Simulation summary

FeTe2O5Br [P21/c] / DFT-r2SCAN / cell volume per atom: 17 Å3/atom [experiment: volume 16.67 Å³/atom (291 K, diffraction)]
alpha-Bi2O3 / DFT-PBEsol / cell volume per atom: 16 Å3/atom [experiment: volume 16.47 Å³/atom (diffraction)]
FeSi-type AlPt / LAK / cell volume per atom: 15 Å3/atom
Yb [Fm-3m] / optB88-vdW / cell volume per atom: 33 Å3/atom [experiment: Yb (P63/mmc): volume 41.63 Å³/atom (diffraction)]
chalcopyrite CuGaSe2 [I-42d] / DFT-PBE / cell volume per atom: 23 Å3/atom [experiment: volume 21.76 Å³/atom (293 K, diffraction)]
LaIn3 intermetallic [Pm-3m] / revPBE+D3 / cell volume per atom: 26 Å3/atom
double hexagonal close-packed La / revPBE / cell volume per atom: 39 Å3/atom [experiment: volume 37.42 Å³/atom (diffraction)]
Hg3AsS4Br [P63mc] / PBE+D3 / cell volume per atom: 25 Å3/atom
lanthanum vanadium oxide (LaVO4) [P21/c] / r2SCAN+D3 / cell volume per atom: 14 Å3/atom [experiment: volume 13.91 Å³/atom (diffraction)]
YbAgGe [P-62m] / PBE0 / cell volume per atom: 22 Å3/atom [experiment: volume 19.81 Å³/atom (diffraction)]
NbGdBa2O6 double perovskite [I4/m] / DFT-PBE / cell volume per atom: 16 Å3/atom [experiment: volume 15.33 Å³/atom (diffraction)]
EuCdGeSe4 [Ama2] / DFT-r2SCAN / cell volume per atom: 28 Å3/atom